DFT results

| compound | symmetry | system | method | remark | result | experiment |
|---|---|---|---|---|---|---|
| Pb2CdSnTe4 | #160 | - | TPSS | doubtful: it includes the strain energy of another functional's geometry | formation energy from the elements -0.35 eV atom⁻¹ | - |
| BaCaSn2O6 | #123 | - | r2SCAN | doubtful | harmonic mean of the directional hole effective masses 1.039 mₑ | - |
| Sr2Au6In | #225 | - | HSE12 | - | computed electronic band gap 0.00 eV | - |
| Hf2FeSi | #59 | - | r2SCAN | - | formation energy from the elements -0.49 eV atom⁻¹ | - |
| ZnAl2O4 | #111 | - | MACE-MPA-0 (machine-learned potential) | - | V/N 12.1 Å³ per atom | ZnAl2O4 (Fd-3m): volume 9.44 Å³/atom (diffraction) |
| Si4H8N2S2 | #15 | -1% (100) biaxial strain | MS-PBEl | - | computed minimum direct band gap 4.075 eV | - |
| LuPo | #194 | - | WC | - | bulk modulus K 59 GPa | - |
| Rh4CuZnGa2 | I4mm | - | vdW-DF-C09 | - | computed electronic band gap 0.00 eV | - |
| WVSi3C5 | P3m1 | - | PBEsol+DMFT | - | maximum long-time d-shell magnetic moment in the paramagnetic phase 0.135 μB; maximum instantaneous local moment of a d shell 1.690 μB; quasi-particle mass in units of the bare band mass 1.088 | - |
| Sn2GeSi5 | Imm2 | - | PBEsol | - | V/N 23.7 Å³ per atom | - |
| CsAlAsH | #156 | +2.4% (0001) biaxial strain, out-of-plane dimension fixed | DD-r2SCANH | - | computed minimum direct band gap 2.808 eV | - |
| PtNi5Si6 | #25 | - | r2SCAN | - | V/N 12.0 Å³ per atom | - |